When FeI$_4$Li (P2/m, #10) (opposite spins on successive (010) layers) is calculated with optB88-vdW+SOC, the calculated E$_{gap}$ is 0.00 eV. When Au$_3$CoNi$_4$ (Cmmm, #65) is calculated with HISS (remark: doubtful: the cell isn't fully relaxed), the calculated E$_{gap}$ is 0.00 eV. We ran HSE06 on AsBaMn (P4/nmm, #129) (under 4.5 GPa) (remark: doubtful: it relaxed to a cell whose proportions differ from the given one's by over 8%) and found that its calculated E$_{gap}$ is 0.00 eV. When AuCuO (P2$_1$/m, #11) (biaxially strained by +0.5% in the (100) plane) is calculated with HSE06, the calculated E$_{gap}$ is 1.50 eV. When AgCu (P4/mmm, #123) (uniaxial strain ∥ [110]: -2.25%) is calculated with OFR2, the calculated E$_{gap}$ is 0.00 eV. In experiments on unstrained SiC (6H, P63mc), the band gap is 2.86 eV (298 K, indirect). When 21H-silicon carbide (biaxially strained by +1% in the (0001) plane) is calculated with HSE06, the calculated E$_{gap}$ is 2.46 eV. We ran HSEsol on Ag$_2$Al$_2$S$_3$Se (C2, #5) and found that its calculated E$_{gap}$ is 2.85 eV. We ran LDA on Al$_3$Fe$_4$Mn (P4/mmm, #123) (uniaxial strain ∥ [001]: -2%) (remark: doubtful) and found that its calculated E$_{gap}$ is 0.00 eV. When AsS (P21/c) is measured, the band gap is 2.4 eV (single crystal, photoconductivity threshold). When AsS (Fm-3m) is calculated with r2SCAN+D3(BJ), the calculated E$_{gap}$ is 0.00 eV. When Ag2HfS2Se (C2/m) (-1% uniaxial strain along [010]) is calculated with HSE06, the calculated E$_{gap}$ is 1.90 eV. When As$_7$BiS$_{12}$ (Pm, #6) (biaxially strained by +1.6% in the (010) plane) is calculated with r2SCAN+rVV10, the calculated E$_{gap}$ is 1.11 eV. We ran HSE06@PBE on AlB$_2$N$_3$ (C2/m, #12) (under 1.5 GPa) and found that its calculated E$_{gap}$ is 4.30 eV. We ran HSE06 on Hf$_4$Se$_3$Te (C2, #5) (biaxially strained by -1.6% in the (010) plane) and found that its calculated E$_{gap}$ is 0.00 eV. When F (P21/c) is calculated with TASK, the calculated E$_{gap}$ is 3.94 eV. When K3CeAs2S8 (P21/c) (on the lattice of K3CeP2S8) is calculated with HSEsol, the calculated E$_{gap}$ is 2.40 eV. We ran PBEsol on AlGaN$_2$Ti$_6$ (Amm2, #38) (in the Zr$_6$AlGaN$_2$ lattice) and found that its calculated E$_{gap}$ is 0.00 eV. We ran HSE06 on AlNa$_2$NiO$_4$ (P2/m, #10) (remark: not the ground state) and found that its calculated E$_{gap}$ is 1.37 eV. When AsCl$_2$FO (P2$_1$/c, #14) is calculated with N12-SX, the calculated E$_{gap}$ is 4.83 eV. When VWMoSe6 (P3m1) (on the lattice of NbWMoSe6) is calculated with HSE06, the calculated E$_{gap}$ is 0.00 eV. As measured, C2HgN2O2 (Cmce) at ambient pressure has an optical gap of 4.4 eV (optical measurement). We ran CAM-B3LYP on C$_2$HgN$_2$O$_2$ (Cmce, #64) (under 4.5 GPa) and found that its calculated E$_{gap}$ is 7.93 eV. We ran HSE06 on Na2SiS3 (Cmc21) (on the lattice of Ag2SiS3) and found that its calculated E$_{gap}$ is 4.16 eV. We ran HSE06 on Al$_7$As$_3$N$_2$P$_2$ (R3m, #160) and found that its calculated E$_{gap}$ is 0.32 eV. When unstrained NaInO2 (rhombohedral delafossite, R-3m) is measured, the band gap is 3.9 eV (powder, diffuse reflectance spectroscopy). When NaInO2 (R-3m) (-0.8% uniaxial strain along [1-100]) is calculated with r2SCAN0, the calculated E$_{gap}$ is 4.72 eV. Experimentally, GeLi2S4Zn (α, orthorhombic) has a band gap of 4.07 eV. When GeLi$_2$S$_4$Zn (Ama2, #40) is calculated with BEEF-vdW, the calculated E$_{gap}$ is 2.64 eV. We ran PBEsol+DMFT on vanadium disulfide (VS$_2$) (R$\bar{3}$m, #166) (remark: not the ground state) and found that its calculated E$_{gap}$ is 0.00 eV. We ran optB88-vdW on Ga$_3$In$_5$SSe$_7$ (P3m1, #156) (under 1.5 GPa) and found that its calculated E$_{gap}$ is 0.49 eV. We ran MVS on AlCoFeGaNi$_2$Ti$_2$ (Pmm2, #25) and found that its calculated E$_{gap}$ is 0.00 eV. We ran GW (G₀W₀@HSE06) on Zr3Br2Cl4 (P3m1) and found that its calculated E$_{gap}$ is 1.36 eV. When HgSSe$_4$Zn$_4$ (R3m, #160) is calculated with M05-2X, the calculated E$_{gap}$ is 3.69 eV. When C$_7$H$_7$Cl$_2$CuN$_7$ (P$\bar{1}$, #2) is calculated with DD-r2SCANH, the calculated E$_{gap}$ is 4.45 eV. We ran HSE06 on AsCd$_2$Sb$_3$Sn$_2$ (C2, #5) (biaxially strained by -1.5% in the (100) plane) and found that its calculated E$_{gap}$ is 0.20 eV. We ran r2SCAN on CrFeV$_2$ (Fm$\bar{3}$m, #225) and found that its calculated E$_{gap}$ is 0.00 eV.